PBEsol gives Fe5CoAl2 (Pbam) a density of states within about 0.4 eV of the Fermi level of 0.807 states/eV per atom, a spin polarisation near the Fermi level of -37.25 % and a largest spin moment on one atom of 2.455 μB.

vdW-DF-C09 predicts that Cu3In2Bi (Amm2) has an energy of formation of 0.20 eV/atom.

WC predicts that Zn2LaBiO6 (R-3) (remark: doubtful: it includes the strain energy of another functional's geometry) has an energy of formation of -1.75 eV/atom.

In the lab, GaSe (P63/mmc) shows a volume of 24.24 Å³/atom (diffraction). r²SCAN+D3(BJ) gives GaSe (F-43m) a volume of 28.0 Å³/atom.

HSE06+BSE predicts that thallium cadmium fluoride fluoroperovskite (Pm-3m) has a binding energy of the lowest direct exciton of 0.870 eV, an energy of the lowest bright exciton of 4.963 eV, an onset of strong absorption (10 per μm) of 4.739 eV, a reflectance at 589 nm of 9.244 % and a refractive index at 589 nm of 1.874.

PET-OMAD-S (machine-learned potential) gives Nb4GeC3 (P6_3/mmc) an elastic constant C44 of 155.2 GPa, a Poisson's ratio (Hill average) of 0.268, a longitudinal speed of sound in a polycrystal of 6.749 km/s, a transverse speed of sound in a polycrystal of 3.798 km/s and an elastic Debye temperature of 541.6 K.

HSE06 gives HfTiSi (P4/nmm) an energy of formation of -0.40 eV/atom.

PBEsol predicts that CaNiO (P4_2/mmc) has a shear modulus (Hill average) of 52.65 GPa, a Young's modulus (Hill average) of 135.7 GPa, an elastic constant C11 of 287.5 GPa, an elastic constant C12 of 64.51 GPa, an elastic constant C13 of 47.89 GPa and an elastic constant C33 of 133.8 GPa.

PET-OMat-S (machine-learned potential) gives Pb3Cd2Te5 (R-3m) a lowest optical phonon at the zone centre (negative if imaginary) of -35.15 cm⁻¹.

r²SCAN gives Ti3Sb4 (I4/mmm) a volume of 21.2 Å³/atom.

RPA@PBEsol predicts that FeAu (Pm-3m) (remark: not the ground state; doubtful: it includes the strain energy of another functional's geometry) has an energy of formation of 0.10 eV/atom.

PBEsol predicts that GeSi7C2 (R3m) has a volume of 16.2 Å³/atom.

r²SCAN+D3(BJ) gives scandium oxyfluoride (ScOF) (Pmmn) a density of 3.859 g/cm³, a mean distance to the nearest neighbour of 2.078 Å, a lattice constant a of 3.360 Å, a lattice constant b of 3.847 Å, a lattice constant c of 5.323 Å and a mean distance from the F site to its 2 nearest neighbours of 2.119 Å.

WC predicts that CdBiSeS (R3m) has a calculated band gap of 0.00 eV.

r²SCAN+D3(BJ) predicts that RePtS2Se2 (Cm) has a mean distance from the Re site to its 8 nearest neighbours of 2.582 Å.

PBEsol0 predicts that ZrPt2S4Se2 (P3m1) has an onset of strong absorption (10 per μm) of 2.327 eV, a reflectance at 589 nm of 38.59 %, a refractive index at 589 nm of 4.278, an extinction coefficient at 589 nm of 0.095, a refractive index at 193 nm of 2.093 and an extinction coefficient at 193 nm of 1.230.

r²SCAN predicts that HfZnBi (I4/mmm) (+1.5% shear strain between [110] and [001]) has a density of states within about 0.2 eV of the Fermi level of 0.433 states/eV per atom, an energy relative to the unstrained cell of 0.598 meV/atom and a shear stress of 0.574 GPa.

r²SCAN+rVV10 predicts that AgNi8CuSn2 (P3m1) has a density of states within about 0.4 eV of the Fermi level of 1.015 states/eV per atom.

BEEF-vdW predicts that Hf3TiSe8 (R-3m) (on the lattice of Hf3ZrSe8) has an onset of strong absorption (10 per μm) of 1.261 eV, a reflectance at 589 nm of 36.48 %, a refractive index at 589 nm of 2.740, an extinction coefficient at 589 nm of 1.807, a refractive index at 193 nm of 1.853 and an extinction coefficient at 193 nm of 1.769.

r²SCAN predicts that La2AuZnSi2 (P-6m2) has a volume of 23.1 Å³/atom.

PET-OMat-S (machine-learned potential) predicts that CoRu (P-3m1) has an energy of formation of 0.31 eV/atom.

r²SCAN+rVV10 gives Hf3Ti3Ru4Ir2 (P4/mmm) an energy of formation of -0.84 eV/atom.

optB88-vdW gives TaTcIrAl (P4/nmm) (remark: doubtful) a density of states within about 0.4 eV of the Fermi level of 0.277 states/eV per atom.

SevenNet-l3i5 (machine-learned potential) predicts that Rb5CuBiAs (R3m) (remark: without LO-TO splitting) has a top optical phonon of 184 cm-1.

MACE-MPA-0 (machine-learned potential) predicts that Zn8SeTe7 (Fmm2) has an energy of formation of -0.52 eV/atom.

PBEsol gives calcium hexafluorotitanate (CaTiF6) (Fm-3m) an energy of formation of -3.66 eV/atom.

PBEsol gives Ag5FCl4 (I4/mmm) an energy of formation of -0.48 eV/atom.

PBEsol gives Nb2CN (P-3m1) (+1.5% biaxial strain in the (10-10) plane) a calculated band gap of 0.00 eV.

HSE06 predicts that BaVO2H (P4/mmm) has a largest spin moment on one atom of 1.789 μB.

r²SCAN+D3(BJ) predicts that methane (CH4) (I-43m) (at 1.5 GPa) has a calculated band gap of 8.77 eV.

r²SCAN gives VPt3Zn2 (P4/mmm) (+0.8% biaxial strain in the (001) plane) a density of states within about 0.2 eV of the Fermi level of 0.517 states/eV per atom, an energy relative to the unstrained cell of 1.724 meV/atom and a mean in-plane stress, positive in tension of 2.132 GPa.

SCAN gives FeB-type zirconium monogermanide (at 4 GPa) a volume of 18.1 Å³/atom.